Computed values

[MACE-MPA-0 (machine-learned potential)] intermetallic NbRu (P4/mmm, no. 123): second-order elastic constant C44 = 38.57 GPa, isotropic Poisson ratio (VRH) = 0.369, polycrystalline longitudinal elastic wave velocity v_l = 5.288 km/s, aggregate shear-wave velocity V_S = 2.411 km/s, θ_D from elastic constants = 321.0 K
[PET-MAD-S 1.6+D3(BJ) (machine-learned potential)] B1 Ga1 N1 P1 (P3m1, no. 156): second-order elastic constant C44 = 76.39 GPa, isotropic Poisson ratio (VRH) = 0.220, H_V (empirical estimate) = 17.09 GPa, polycrystalline longitudinal elastic wave velocity v_l = 8.390 km/s, aggregate shear-wave velocity V_S = 5.029 km/s, θ_D from elastic constants = 730.8 K
[DFT (LDA)] indium nitride InN (remark: doubtful): second-order elastic constant C44 = 48.90 GPa, isotropic Poisson ratio (VRH) = 0.329, H_V (empirical estimate) = 8.434 GPa, polycrystalline longitudinal elastic wave velocity v_l = 5.590 km/s, aggregate shear-wave velocity V_S = 2.824 km/s, θ_D from elastic constants = 379.9 K; vs expt.: Vickers hardness 11.2 GPa, Debye temperature 660 K (298 K); InN (P63mc): C44 55 GPa (film, grazing-incidence inelastic x-ray scattering)
[SevenNet-0+D3(BJ) (machine-learned potential)] Mg2 O6 Si1 Zr1 (R3, no. 146): second-order elastic constant C44 = 77.72 GPa, isotropic Poisson ratio (VRH) = 0.260, polycrystalline longitudinal elastic wave velocity v_l = 7.691 km/s, aggregate shear-wave velocity V_S = 4.379 km/s, θ_D from elastic constants = 671.2 K
[DFT-PBEsol] Fe (Fm-3m, no. 225) (remark: doubtful): second-order elastic constant C44 = 275.6 GPa, isotropic Poisson ratio (VRH) = 0.243, polycrystalline longitudinal elastic wave velocity v_l = 7.837 km/s, aggregate shear-wave velocity V_S = 4.566 km/s, θ_D from elastic constants = 703.6 K; vs expt.: Fe (Im-3m): longitudinal speed of sound 5.85 km/s (plate (bulk) velocity), transverse speed of sound 3.22 km/s (soft iron); Fe (phase not stated): Debye temperature 470 K (low-temperature limit, approximate); Fe (α, bcc, Im-3m): Poisson's ratio 0.28
[DFT-PBEsol] cesium cadmium phosphide CsCd4P3 (R-3m, no. 166): second-order elastic constant C44 = 20.90 GPa, isotropic Poisson ratio (VRH) = 0.280, polycrystalline longitudinal elastic wave velocity v_l = 3.695 km/s, aggregate shear-wave velocity V_S = 2.043 km/s, θ_D from elastic constants = 230.9 K
[DFT (LDA)] rock-salt ZrN (Fm-3m): second-order elastic constant C44 = 127.6 GPa, isotropic Poisson ratio (VRH) = 0.252, polycrystalline longitudinal elastic wave velocity v_l = 8.236 km/s, aggregate shear-wave velocity V_S = 4.746 km/s, θ_D from elastic constants = 692.6 K; vs expt.: C44 138 GPa (rock salt), Poisson's ratio 0.26, Debye temperature 515 K (B1, calorimetric, computed per mole of metal atoms, not per mole of all atoms, low-temperature specific heat)
[SevenNet-l3i5 (machine-learned potential)] InGa6P2Sb5 (R3m): second-order elastic constant C44 = 17.13 GPa, isotropic Poisson ratio (VRH) = 0.300, H_V (empirical estimate) = 2.971 GPa, polycrystalline longitudinal elastic wave velocity v_l = 3.646 km/s, aggregate shear-wave velocity V_S = 1.947 km/s, θ_D from elastic constants = 214.5 K